Calculated properties

## BaCaMgTe3 in Cmcm
optB88-vdW results
calculated band gap Eg: 1.59 eV

## In3AlP4 in R3m
HISS results
calculated band gap Eg: 2.35 eV
measured: In3AlP4 (alloy, P63mc): band gap = 2.05 eV (nanostructure, 300 K, cathodoluminescence)

## Al2BPAs2 in P3m1, at 6 GPa
DFT (r2SCAN) results
calculated band gap Eg: 0.79 eV

## ScAgTe2 in P-421m
hybrid DFT (HSE06) results
calculated band gap Eg: 1.02 eV

## GaAl3N3P in P3m1
hybrid DFT (HSE06) results
calculated band gap Eg: 0.00 eV

## W3Hg in Pm-3n, on the lattice of Ta3Hg
HISS results
calculated band gap Eg: 0.00 eV

## TiW2N3 in R32
hybrid DFT (HSE06) results
calculated band gap Eg: 0.00 eV

## LaTi2Si2C in P4/mmm
LAK results
calculated band gap Eg: 0.00 eV

## Ga2Te2S3 in C2/m
r2SCAN+rVV10 results
calculated band gap Eg: 0.76 eV

## BaMg2InGa in I4mm
hybrid DFT (HSE06) results
calculated band gap Eg: 0.00 eV

## Mg3CaO4 in Pmmm
DFT (LDA) results
calculated band gap Eg: 3.99 eV

## Hf3ZrIn2C2 in P3m1
hybrid DFT (HSE06) results
calculated band gap Eg: 0.00 eV

## BaSrHfPtO6 in Cm
DFT (PBEsol) results
calculated band gap Eg: 1.80 eV

## MoPt in Pmma, -2.4% biaxial strain in the (010) plane, other dimensions held
hybrid DFT (HSE06) results
calculated band gap Eg: 0.00 eV

## Bi4As2S3 in P-3m1
DFT (LDA) results
calculated band gap Eg: 0.30 eV

## L10 AuPd
hybrid DFT (HSE06) results
calculated band gap Eg: 0.00 eV

## SrLaAgSe3 in Cmcm
HSE12+SOC results
calculated band gap Eg: 2.50 eV

## FeTaO4 in I-4m2, -3.6% biaxial strain in the (001) plane, other dimensions held
r2SCAN0 results
calculated band gap Eg: 4.51 eV

## Pb4GeSn3 in Cmm2, +2.4% uniaxial strain along [001]
hybrid DFT (HSE06) results
calculated band gap Eg: 0.00 eV

## AgZnSbO4 in I-4
DFT (PBEsol) results
calculated band gap Eg: 0.26 eV

## Cd2Mg2S3Te in R3m
B3PW91 results
calculated band gap Eg: 1.52 eV

## Co2SnGe2 in P-3m1
HSEsol results
calculated band gap Eg: 0.00 eV

## Nb3Se2Te4 in P3m1
hybrid DFT (HSE06) results
calculated band gap Eg: 0.00 eV

## Hf2Sn2Se3S5 in Cm
rVV10 results
calculated band gap Eg: 0.67 eV